First-principles data

Task: estimate the PBE+D3(BJ) result for indium(III) bromide (InBr$_3$) (C2/m, #12).
Answer: atomic volume 31.5 Å³/atom
Experimentally, it has a volume of 30.33 Å³/atom (diffraction).

Task: estimate the PBEsol result for PdIn2 (I4/mmm).
Answer: atomic volume 19.3 Å³/atom

Q: What does PBEsol give for rock-salt sodium fluoride (Fm-3m, #225)?
A: The atomic volume is 12.4 Å³/atom.
Experimentally, NaF (Fm-3m) has a volume of 12.49 Å³/atom (341 K, diffraction).

Task: estimate the r2SCAN result for rock-salt ZrN (Fm-3m).
Answer: atomic volume 12.1 Å³/atom
In the lab, it shows a volume of 11.99 Å³/atom (diffraction).

Q: What does MACE-MPA-0 (machine-learned potential) give for hcp Zn (P63/mmc)?
A: The atomic volume is 15.2 Å³/atom.
As measured, it has a volume of 15.21 Å³/atom (diffraction).

Q: What does MACE-MPA-0 (machine-learned potential) give for the tantalum niobium silicide Ta$_2$NbSi$_6$ (C222, #21)?
A: The atomic volume is 14.5 Å³/atom.

Q: What does PBEsol give for ordered W$_{0.5}$Mo$_{0.5}$ (P2$_1$/m, #11)?
A: The atomic volume is 15.5 Å³/atom.

Task: estimate the r2SCAN result for intermetallic Ag$_3$Al (Pmmn, #59).
Answer: atomic volume 16.6 Å³/atom

Task: estimate the SevenNet-l3i5 (machine-learned potential) result for Cr5Te5S3 (Cm).
Answer: atomic volume 22.8 Å³/atom

Task: estimate the PBEsol+U result for MgGeTiSnO$_6$ (R3, #146).
Answer: atomic volume 11.6 Å³/atom

Task: estimate the PET-OMat-S (machine-learned potential) result for LiInW2O8 (P2).
Answer: atomic volume 12.2 Å³/atom
Experimentally, LiInW2O8 (C2/c) has a volume of 11.47 Å³/atom (293 K, diffraction).

Task: estimate the PBEsol result for β-germanium nitride (P6$_3$/m, #176).
Answer: atomic volume 12.4 Å³/atom

Task: estimate the PBEsol result for potassium hexafluorozirconate (K$_2$ZrF$_6$) (C2/c, #15) (remark: doubtful).
Answer: atomic volume 14.2 Å³/atom
Experiment gives it a volume of 14.49 Å³/atom (295 K, diffraction).

Task: estimate the PBEsol result for B1 gadolinium nitride.
Answer: atomic volume 14.9 Å³/atom
Measurements on it find a volume of 15.62 Å³/atom (diffraction).

Q: What does PET-OMAD-S (machine-learned potential) give for GaBAl$_6$N$_8$ (Pm, #6)?
A: The atomic volume is 10.0 Å³/atom.

Q: What does PBEsol give for the vanadium niobium nitride VNb$_2$N$_3$ (P-62m, #189)?
A: The atomic volume is 9.9 Å³/atom.